When Ba2Zn3As2O2 (#139) (-3% biaxial strain in the (100) plane) is calculated with PET-MAD-S 1.6 (machine-learned potential), the energy relative to the unstrained cell is 13.59 meV/atom and the mean in-plane stress, positive in tension is -3.872 GPa. When Sn2MgO3 (#35) is calculated with RPBE (remark: doubtful: it relaxed to a cell whose proportions differ from the given one's by over 8%), the volume is 23 Å³/atom. When BaSrPbSnO6 (P3m1) is calculated with PBE+U, the theoretical smallest direct gap is 1.424 eV. We ran PBEsol on lead zirconate (#99) and found that its lowest optical phonon at the zone centre (negative if imaginary) is -57.06 cm⁻¹ and its mean electronic relative permittivity is 6.200. Measurements on PbZrO3 (Pbam) find an electronic permittivity of 4.8. We ran PBE on a 2D sheet of NiIBr (+4% biaxial strain in its plane) (remark: doubtful) and found that its electron affinity is 4.7 eV. When rhombohedral bismuth ferrite (+3% uniaxial strain along [0001]) is calculated with rSCAN (remark: not the ground state), the net moment is 1.0 μB/atom. In experiments on BiFeO3 (perovskite), the saturation moment per atom is 0.01 μB (in a saturating field, 5 K, weak ferromagnetism of canted antiferromagnet, epitaxial film, SQUID magnetometry). We ran GFN1-xTB (tight binding) on InGa2PAs2 (#156) (+3% uniaxial strain along [11-20]) and found that its energy relative to the unstrained cell is 4.645 meV/atom and its uniaxial stress, positive in tension is 2.040 GPa. When NdLa (#166) (+1.5% biaxial strain in the (0001) plane, other dimensions held) is calculated with PBE, the density of states within about 0.2 eV of the Fermi level is 6.625 states/eV per atom, the mean Fermi velocity is 0.814 10⁵ m/s, the spin polarisation near the Fermi level is 78.14 %, the largest spin moment on one atom is 3.325 μB, the energy relative to the unstrained cell is 138.5 meV/atom and the mean in-plane stress, positive in tension is 1.051 GPa. When ordered Sc0.75In0.25N (#11) (-1.5% uniaxial strain along [100]) is calculated with r2SCAN, the mean electron mass is 0.48 m_e. We ran PET-MAD-S 1.6 (machine-learned potential) on CdHg3Se4 (P-43m) (-1% biaxial strain in the (001) plane) (remark: without LO-TO splitting) and found that its top optical phonon is 175 cm-1. When Cr2WMoN4 (#156) (P3m1 order with 4% unlike pairs) is calculated with PBE, the density of states within about 0.4 eV of the Fermi level is 0.588 states/eV per atom and the energy relative to the P3m1 order with 9% unlike pairs is 3.254 meV/atom. We ran WC on SnOS (#129) and found that its volume is 16 Å³/atom. We ran PBE on ScFe6Ge6 (#191) and found that its density of states within about 0.4 eV of the Fermi level is 0.792 states/eV per atom, its spin polarisation near the Fermi level is -21.64 % and its largest spin moment on one atom is 1.893 μB. Experiment gives ScFe6Ge6 (P6/mmm) an ordered moment of 1.52 μB (for Fe, 2 K, powder neutron diffraction). We ran PBE on Li6SbAsO8 (#3) (remark: doubtful: it includes the strain energy of another functional's geometry) and found that its energy of formation is -1.8 eV/atom. When TiNb (#156) is calculated with LDA, the density of states within about 0.2 eV of the Fermi level is 1.427 states/eV per atom. When Fe2MnPtB4 (#6) is calculated with MACE-MPA-0 (machine-learned potential), the bulk modulus is 252 GPa.